Formula; Symmetry; experiment; Method; Remark; Result
CsTbCdTe3; Cmcm; -; HSE06; 4f levels left out; theoretical E_g (direct) 2.28 eV
Br2 In1 Se2 Y1; Pmm2; -; HSE06; -; theoretical E_g (direct) 1.70 eV
B2 Ba1 Be2 O6; Fddd; -; r2SCAN; -; theoretical E_g (direct) 6.39 eV
Cr1 Cs1 F6; R-3; -; r2SCAN+U; -; theoretical E_g (direct) 0.88 eV
Br4 Fr3 Ra2 Sb1; R-3m; -; HSE06; -; theoretical E_g (direct) 1.26 eV
Au3 Rb3 Sb2; R-3m; -; r2SCAN+rVV10; -; theoretical E_g (direct) 1.45 eV
Hf2 O6 Ra1 Sr1; P42/mcm; -; HSE06; -; theoretical E_g (direct) 5.31 eV
Cs1 In5 S8; C2/m; -; HSE06; -; theoretical E_g (direct) 2.38 eV
Na2 S3 Ti1; C2/m; -; PBE; -; theoretical E_g (direct) 1.23 eV
Br1 Cl3 Cs2 Zn1; P21/m; -; HSEsol; -; "theoretical E_g (direct) 5.75 eV; density ρ 3.50 g cm⁻³; energy relative to competing phases 12 meV per atom"
NaZnP; P63/mmc; -; HSE06; -; "theoretical E_g (direct) 1.86 eV; density ρ 3.26 g cm⁻³; energy relative to competing phases -88 meV per atom"
Br7 Mo1 Rb1 W1; P1; -; r2SCAN+rVV10; -; theoretical E_g (direct) 1.70 eV
tetragonal CsAuI3 perovskite; -; optical gap = 1.31 eV (distorted perovskite, optical reflectivity); HSE06; -; theoretical E_g (direct) 0.80 eV
Cr3 Lu5 O12; Pmc21; -; r2SCAN+U; -; theoretical E_g (direct) 2.93 eV
RbAuTe; Pmma; -; HSEsol; -; "theoretical E_g (direct) 1.46 eV; density ρ 6.33 g cm⁻³; energy relative to competing phases -56 meV per atom"
Cu1 F6 Li1 Ni1; R3; -; r2SCAN+U; -; theoretical E_g (direct) 1.56 eV
Bi2 Cl2 O9 Ra5; R-3m; -; HSE06; -; theoretical E_g (direct) 1.71 eV
Al2 Br5 Te1 Tl1; Pm; -; HSEsol; -; "theoretical E_g (direct) 3.94 eV; theoretical band gap with SOC 3.53 eV; density ρ 4.16 g cm⁻³; energy relative to competing phases 27 meV per atom"
In1 Na3 O8 V2; C2/m; -; HSE06; -; theoretical E_g (direct) 5.08 eV
La4 O4 Se3; Amm2; band gap = 1.89 eV (diffuse reflectance); HSE06; -; theoretical E_g (direct) 2.28 eV
Ag1 Cl3 K2; P63/mmc; -; r2SCAN+rVV10; -; theoretical E_g (direct) 3.68 eV
CsTl4F5; C2/m; -; r2SCAN; -; theoretical E_g (direct) 3.56 eV
B1 Cs2 F6 Tl1; Fm-3m; -; HSE06; -; theoretical E_g (direct) 6.79 eV
Ca1 N2 Ti1; P4/nmm; -; HSE06; -; "theoretical E_g (direct) 1.98 eV; density ρ 3.60 g cm⁻³; energy relative to competing phases -102 meV per atom"
Na2VTeO6; Ima2; -; HSE06; -; theoretical E_g (direct) 3.21 eV
Cs2 Cu1 F6; I4/mmm; -; HSE06; -; "theoretical E_g (direct) 2.27 eV; density ρ 3.95 g cm⁻³"
ordered WTe1.5S0.5; Pm; -; HSE06; -; theoretical E_g (direct) 1.39 eV
Cs1 Li1 S2 Zn1; P222; -; r2SCAN+rVV10; -; theoretical E_g (direct) 3.28 eV
K2PtCl6-type Rb2TeCl6; -; density = 3.16 g/cm³; r2SCANh; -; "theoretical E_g (direct) 3.55 eV; density ρ 3.11 g cm⁻³"
Cl13 Cu2 Rb3 Ti2; Pmm2; -; HSE06; -; theoretical E_g (direct) 1.18 eV
Bi1 F6 La1; Pm; -; HSE06; -; "theoretical E_g (direct) 6.62 eV; density ρ 6.73 g cm⁻³; energy relative to competing phases 21 meV per atom"
Cu1 F4 Fe1; C2/m; -; r2SCAN+U; -; theoretical E_g (direct) 0.54 eV